Calculated properties

We ran vdW-DF-C09 on alpha-TiNBr and found that its calculated electronic band gap is 0.54 eV.
When Cs2Ge2Cl3I3 in P-4m2 is calculated with HSE06@PBE, the calculated minimum vertical band gap is 1.402 eV.
We ran DFT-PBEsol on HfTi2NbN4 in P2/m and found that its ΔH_f is -1.77 eV atom⁻¹.
When ordered AlSe0.5S0.5 in P-6m2 is calculated with PBE+D3(BJ), the average volume per atom is 22.9 Å³ per atom.
We ran optB88-vdW on TaSi in P6_3/mmc and found that its DOS within ~0.2 eV of E_F is 0.856 states/eV per atom.
We ran DFT-PBEsol on ordered Ta0.5Nb0.5N in P-6 and found that its ΔH_f is -1.37 eV atom⁻¹.
We ran DFT-PBEsol on Fe5CoPtCu in P4/mmm and found that its ΔH_f is 0.03 eV atom⁻¹.
We ran DFT-PBE on MnNbAs2 in P-3m1 (+2% biaxial strain in the (0001) plane) (remark: doubtful: it relaxed to a cell whose proportions differ from the given one's by over 8%) and found that its net magnetic moment μ is 0.89 μB per atom.
We ran DFT-PBEsol on K2AuAs in Cmcm and found that its unit cell dimension a is 9.914 Å, its cell length b is 7.546 Å, its c-axis lattice parameter is 6.160 Å, its mass per unit volume is 5.046 g/cm³, its average nearest-neighbour interatomic distance is 2.919 Å and its shortest Au nearest-neighbour distance is 2.494 Å.
We ran DFT-r2SCAN on Fe3Pt2Pd3Ag4 in P2/m (remark: not the ground state) and found that its DOS within ~0.4 eV of E_F is 0.587 states/eV per atom, its spin polarization around the Fermi energy is -57.35 % and its maximum site-projected spin moment is 3.417 μ_B.
We ran mBJ on ordered Hg0.5Zn0.5Se in P3m1 and found that its calculated electronic band gap is 1.01 eV.
We ran DFT-PBE on Si2CGe in Pmn2_1 ((001)-plane biaxial strain: -2.25%) and found that its average volume per atom is 14.7 Å³ per atom.
When HfTiGeSi3 in C2 is calculated with DFT-PBEsol, the shortest Ge nearest-neighbour distance is 2.591 Å and the maximum distance from Ge to its first-shell neighbors is 3.312 Å.
When SnReS2Se2 in P3m1 is calculated with PW91 (remark: doubtful: it includes the strain energy of another functional's geometry), the ΔH_f is -0.05 eV atom⁻¹.
We ran DFT-r2SCAN on a sheet of YCl and found that its workfunction is 4.74 eV.
When Ge3TiO8 in P2/m is calculated with DFT-r2SCAN, the average of the 6 shortest interatomic distances from the Ti site is 1.949 Å.
When Fe5Co2 in Fmmm is calculated with MACE-MPA-0 (machine-learned potential) (remark: without LO-TO splitting), the highest-frequency Γ mode without LO–TO splitting is 277 1/cm.
We ran DFT-PBEsol on Fe4Co in Fmmm and found that its maximum distance from Fe to its first-shell neighbors is 2.425 Å.
We ran PET-MAD-S 1.6 (machine-learned potential) on In3Al2PSb4 in R3m and found that its elastic stiffness coefficient c44 is 21.58 GPa, its Poisson's ratio (Voigt–Reuss–Hill average) is 0.296, its Vickers hardness (empirical model) is 3.522 GPa, its longitudinal sound velocity v_l (polycrystalline) is 4.034 km s⁻¹, its transverse elastic wave velocity in the polycrystal is 2.171 km s⁻¹ and its Debye temperature from elastic wave velocities is 230.3 K.
We ran PET-MAD-S 1.6 (machine-learned potential) on AgNaF2 in R-3m (remark: without LO-TO splitting) and found that its highest-frequency Γ mode without LO–TO splitting is 327 1/cm.
We ran PBE0@PBE on ordered CdSe0.5S0.5 in P-4m2 (-1% uniaxial strain parallel to [100]) and found that its calculated electronic band gap is 2.32 eV.
When enargite-type Cu3PSe4 ((100)-plane biaxial strain: +0.5%) is calculated with mBJ, the calculated minimum vertical band gap is 0.593 eV. As measured, unstrained Cu3PSe4 (Pmn21) has a band gap of 1.35 eV (optical band gap).
When In4PAsSb2 in Cm (biaxially strained by +3% in the (001) plane, cell otherwise fixed) is calculated with MACE-MPA-0 (machine-learned potential), the strain energy is 17.42 meV atom⁻¹ and the avg. in-plane stress (+ = tension) is 2.732 GPa.
When CdSiBi2 in P-4m2 is calculated with PET-MAD-S 1.6 (machine-learned potential), the ΔH_f is 0.31 eV atom⁻¹.
We ran DFT-PBE on ScCrH2 in Pmmm (+2% uniaxial strain parallel to [001]) and found that its net magnetic moment μ is 0.55 μB per atom.
We ran r2SCAN+D3(BJ) on monoclinic MoTe2 and found that its DOS within ~0.4 eV of E_F is 0.302 states/eV per atom.
When MoSiC2 in R3m is calculated with DFT-PBEsol, the DOS within ~0.2 eV of E_F is 0.400 states/eV per atom and the avg. Fermi velocity v_F is 3.074 10⁵ m/s.
We ran DFT-HSE06 on cubic BAs in F-43m (+1.12% shear strain between [110] and [001]) and found that its calculated minimum vertical band gap is 4.029 eV. Experimentally, unstrained BAs (zinc blende, F-43m) has a smallest direct gap of 4.12 eV (300 K, spectroscopic ellipsometry).
When KSn2Br5 in I4/mcm is calculated with DFT-PBE, the average volume per atom is 33.7 Å³ per atom.
When LuPb2TaO6 in R3 is calculated with MACE-MPA-0 (machine-learned potential), the bulk modulus B_0 is 111 GPa.
We ran DFT-r2SCAN on HgPtSb in P4/nmm (at p = 1.5 GPa) and found that its average volume per atom is 20.5 Å³ per atom.
We ran HSE06@PBE on Pb2P2O7 in P21/c (+4.5% biaxial strain in the (001) plane) and found that its calculated minimum vertical band gap is 5.301 eV.